DFT results

## PtS2 (P-3m1), +1% uniaxial strain along [1-100]
PBEsol results
calculated band gap: 0.0 eV
lab value: unstrained PtS2 (P-3m1): band gap = 0.95 eV

## In3PAsSb (P3m1)
PBE results
formation energy: -0.2 eV/atom

## trigonal Ga4N3P (P3m1, trigonal)
PBE+D3 results
volume: 14 Å³/atom

## tetragonal GdB5C (P4mm, tetragonal)
PBE results
magnetic moment: 0.9 μB/atom

## trigonal TaReSe3Te (P3m1, trigonal)
PBE+D3(BJ) results
density of states within about 0.2 eV of the Fermi level: 0.840 states/eV per atom
largest spin moment on one atom: 0.000 μB

## NbSiC2 (P63mc)
SevenNet-l3i5 (machine-learned potential) results
remark: without LO-TO splitting
highest zone-center phonon: 709 cm-1

## monoclinic W2MoSi6 (C2/m, monoclinic), (001)-plane biaxial strain: +1%
PBEsol results
volume: 14 Å³/atom

## HfZr2GeO8 (Amm2)
SevenNet-l3i5 (machine-learned potential) results
volume: 11 Å³/atom

## MoAl (Cmmm), +4.5% uniaxial strain along [100], other dimensions held
rSCAN results
density of states within about 0.2 eV of the Fermi level: 0.600 states/eV per atom

## monoclinic Ca3CdCu2O6 (P2/m, monoclinic)
r²SCAN results
volume: 12 Å³/atom

## Cr4S3OBr4, atomically thin sheet, in-plane εxx = εyy = +2%
PBE+U results
largest spin moment on one atom: 3.234 μB

## triclinic PbNiAsO4 (P-1, triclinic)
PBE+U results
magnetic moment: 0.0 μB/atom

## orthorhombic zinc silicon nitride (Pna21, orthorhombic)
MACE-MPA-0 (machine-learned potential) results
volume: 11 Å³/atom

## cubic C (carbon) (Fd-3m, cubic)
LDA results
shear modulus (Hill average): 550.7 GPa
Young's modulus (Hill average): 1183 GPa
elastic constant C11: 1109 GPa
elastic constant C12: 140.7 GPa
elastic constant C44: 600.1 GPa
lab value: shear modulus = 534 GPa, Young's modulus = 1143 GPa (diamond, CVD), C11 = 1076.4 GPa (cubic, 298 K), C12 = 125.2 GPa (cubic, 298 K), C44 = 576 GPa (diamond, 300 K)

## monoclinic Ge3Si3N8 (C2, monoclinic), (010)-plane biaxial strain: +2.25%
HSE06@PBE results
calculated smallest direct gap: 3.906 eV

## orthorhombic Er2FeBC (Pnma, orthorhombic)
PBE results
formation energy: -0.3 eV/atom